Simulation summary

Within HISS, Ga₂NP [Pmn2₁] is found to have a calculated smallest direct gap of 0.789 eV.
InPS4 [I-4] (+1% uniaxial strain along [001]) was studied in DD-RSH-CAM, where its calculated smallest direct gap equals 4.152 eV. In the lab, unstrained InPS4 (I-4) shows a band gap of 3.44 eV.
Within CAM-B3LYP, Be₄IrIn [F4̄3m] is found to have a calculated smallest direct gap of 3.410 eV.
Within HISS, CsScS₂ [P6₃/mmc] (uniaxially strained by -3% along [11̄00]) is found to have a calculated smallest direct gap of 3.875 eV, an elastic strain energy of 6.023 meV atom⁻¹ and a uniaxial tensile stress (negative in compression) of -2.511 GPa.
Within HSE06, Cd₂PbS₂Se [P1] (using the Cd₂HgS₂Se cell parameters) is found to have a calculated smallest direct gap of 1.756 eV.
Within LDA, ScInN2 [P4/nmm] is found to have a calculated smallest direct gap of 0.521 eV.
Ga₂BP₃ [P3m1] (uniaxially strained by +1.2% along [0001]) was studied in TASK, where its calculated smallest direct gap equals 1.507 eV.
Within HSE06, In₃Ga₅P₂As₆ [R3m] (under an applied pressure of 1 GPa) is found to have a calculated smallest direct gap of 0.732 eV.
3R-tungsten disulfide (+4.5% [11̄00]/[112̄0] shear strain) was studied in DD-r2SCANH, where its calculated smallest direct gap equals 2.338 eV. In experiments on unstrained WS2 (3R, R3m), the smallest direct gap is 2.06 eV (77 K, A exciton transition energy, exciton binding not added).
Within HSE06, Zn₂SeTe [P4̄m2] (uniaxially strained by +1% along [001]) is found to have a calculated smallest direct gap of 1.934 eV. In the lab, unstrained ZnSe0.5Te0.5 (alloy, F-43m) shows a band gap of 2.3 eV.
Mg3ZnO4 [Cmmm] (at 4 GPa) was studied in MS-B86bl, where its calculated smallest direct gap equals 3.716 eV.
Within HSE06, Cu₄ZrTe₄ [I4̄2m] (using the Cu₄TiTe₄ cell parameters) is found to have a calculated smallest direct gap of 2.151 eV.